Calculated properties

* ordered Sr0.5Ca0.5Mg2InSn (No. 38): HSE06 mean atomic volume 27.4 Å³/atom
* Mg2SiO4 (No. 122), under 1.5 GPa pressure: LDA mean atomic volume 10.4 Å³/atom; vs experiment: Mg2SiO4 (Pnma) at ambient pressure: volume 10.34 Å³/atom (diffraction)
* Ru3PtNi2 intermetallic (No. 156): AM05 mean atomic volume 12.8 Å³/atom
* Sc4La3BiO12 (scandium lanthanum bismuth oxide) (No. 1), biaxial ε∥ = -2%, (001) plane: PBEsol mean atomic volume 12.9 Å³/atom
* Ti3NiPd2Ge3 (titanium nickel palladium germanide) (No. 38): HSEsol mean atomic volume 14.4 Å³/atom
* NiAs-type BaO (P63/mmc): rigid-ion Morse (force field) mean atomic volume 20.9 Å³/atom
* PbSi3CGe3 (R3m): HSE12 mean atomic volume 20.4 Å³/atom
* In3Ga2As4P (Cm): SCAN+rVV10 (remark: doubtful: the cell isn't fully relaxed) mean atomic volume 25.2 Å³/atom
* khatyrkite (Al2Cu): PBEsol mean atomic volume 14.5 Å³/atom; vs experiment: volume 14.96 Å³/atom (diffraction)
* Ba2MnZn2As2O2 (No. 139), biaxial ε∥ = -1%, (001) plane: r2SCAN mean atomic volume 19.1 Å³/atom
* SbSe2S3F (P1): rVV10 mean atomic volume 24.9 Å³/atom
* FeCoGe4 (iron cobalt germanide) (No. 65): r2SCAN mean atomic volume 16.6 Å³/atom
* rutile GeO2 (P42/mnm), -0.75% biaxial strain in the (110) plane: PBEsol mean atomic volume 9.3 Å³/atom; vs experiment: unstrained GeO2 (P42/mnm): volume 9.20 Å³/atom (diffraction)
* Na2PbI4 (sodium lead iodide) (No. 65), biaxial ε∥ = +1.2%, (001) plane: PET-OMat-S (machine-learned potential) mean atomic volume 41.5 Å³/atom
* Ti2Ga (P-62m): HSE06 mean atomic volume 16.4 Å³/atom; vs experiment: Ti2Ga (P63/mmc): volume 16.15 Å³/atom (diffraction)
* ordered Ba0.125Sr0.875Sn2 (No. 6): r2SCAN mean atomic volume 34.0 Å³/atom
* NaHSe (No. 40): PET-MAD-S 1.6 (machine-learned potential) mean atomic volume 24.9 Å³/atom
* BaSr2O3 (barium strontium oxide) (No. 71): LDA mean atomic volume 17.5 Å³/atom
* Fe3Ni2 intermetallic (No. 12): EAM (force field) mean atomic volume 11.6 Å³/atom
* Ba2Ca2Zn2BiAs3 (No. 8): PBEsol mean atomic volume 27.5 Å³/atom
* ordered SrGe2Te2.5S0.5 (No. 12): MACE-MPA-0 (machine-learned potential) mean atomic volume 29.5 Å³/atom
* Sr4Zn intermetallic (No. 139): PBEsol mean atomic volume 41.8 Å³/atom
* GaAl2BP4 (No. 6): LDA mean atomic volume 17.6 Å³/atom
* ordered In0.2Ga0.6Al0.2Sb (No. 160), biaxial ε∥ = +2%, (0001) plane: PET-OMat-S (machine-learned potential) mean atomic volume 32.3 Å³/atom